compound  space group  system  theory  result  observed
NbRh₂Al₃  P4/mmm, #123  -1% (001) biaxial strain  DFT (r2SCAN)  density of electronic states g(E) within roughly 0.2 eV on either side of the Fermi level 0.351 states/eV per atom; elastic strain energy 2.690 meV/atom; ⟨σ∥⟩ (tension positive) -3.120 GPa  -
infinite-layer CaCuO₂  -  +0.75% strain applied along the [110] axis  hybrid DFT (HSE06)  V/N 11.8 A^3/atom  -
MnCrB₂  Amm2, #38  constrained to the WCrB₂ lattice  DFT (r2SCAN)  magnetization M 0.74 μ_B/atom  -
tricalcium tungstate  C2/m, #12  +3% strain applied along the [100] axis  DFT (r2SCAN)  lattice parameter along the a axis 10.01 Å; length of lattice vector b 5.700 Å; cell parameter along the c axis 5.684 Å; calculated density 4.994 g cm⁻³; average distance from each atom to its closest neighbor 2.038 Å; minimum distance from O to its nearest neighbors 1.928 Å  -
AlGaPBi  Cc, #9  -  DFT (r2SCAN)  electron effective mass 0.06 m_0  -
Al4AsS3  I4/mmm  +3.6% uniaxial strain along [001]  r2SCAN+rVV10  density of electronic states g(E) within roughly 0.2 eV on either side of the Fermi level 0.304 states/eV per atom; elastic strain energy 7.161 meV/atom; uniaxial normal stress (compression negative) 3.460 GPa  -
ordered Hf₀.₅Zr₀.₅V₅  C2/m, #12  +1.6% (001) biaxial strain  MACE-MPA-0 (machine-learned potential)  elastic strain energy 3.501 meV/atom; ⟨σ∥⟩ (tension positive) 2.349 GPa  -
GaCl₂I  P1̄, #2  -  MACE-MPA-0+D3(BJ) (machine-learned potential)  V/N 32.8 A^3/atom  -
Sn₂Ge₅Pb  R3m, #160  -  DFT (PBEsol)  K0 50 GPa  -
epsilon-Au₃In  -  at 9 GPa  DFT (PBEsol)  density of electronic states g(E) within roughly 0.2 eV on either side of the Fermi level 0.287 states/eV per atom  -
4H-gallium(II) selenide  -  -2% strain applied along the [112̄0] axis  PBEsol+D3  V/N 23.5 A^3/atom  unstrained GaSe (P63mc): volume = 24.41 Å³/atom (diffraction)
TaIr₂Ni  P4/mmm, #123  -  DFT (LDA)  theoretical band gap Eg 0.00 eV  -